With optB86b-vdW, we obtain for P2OSI6 (P1) a volume of 37.8 Å³/atom.
Calculations on Na6VO5Br (F-43m) with r2SCAN yield a density of 2.66 g/cm³, an energy above competing phases of 5 meV/atom and a cohesive energy of 4.09 eV/atom.
Calculations on strontium triarsenide (C2/m) with r2SCAN yield a net magnetic moment of 0.00 μB/atom.
With PBEsol, we obtain for Th3P4-type La3S4 a density of 5.67 g/cm³ and a states at Fermi level of 0.89 per eV per atom. Experimentally, it has a density of 5.44 g/cm³ (x-ray).
With r2SCAN, we obtain for Sc2Rh3Sn3 (P63/mcm) a net magnetic moment of 0.00 μB/atom.
Calculations on KAg2PS4 (I-42m) with r2SCAN yield a net magnetic moment of 0.00 μB/atom.
Calculations on cubic double perovskite Sr2MnWO6 with r2SCAN+U yield a largest atomic moment of 4.15 μB, a magnetisation of 0.00 T and a lead of parallel spins over the best other order of -13 meV per magnetic atom. Experiment gives Sr2MnWO6 (P21/c) an ordered moment of 4.54 μB (for Mn, 2.4 K, neutron powder diffraction).
Calculations on CoBO3 (R-3c) with r2SCAN yield a volume of 7.8 Å³/atom.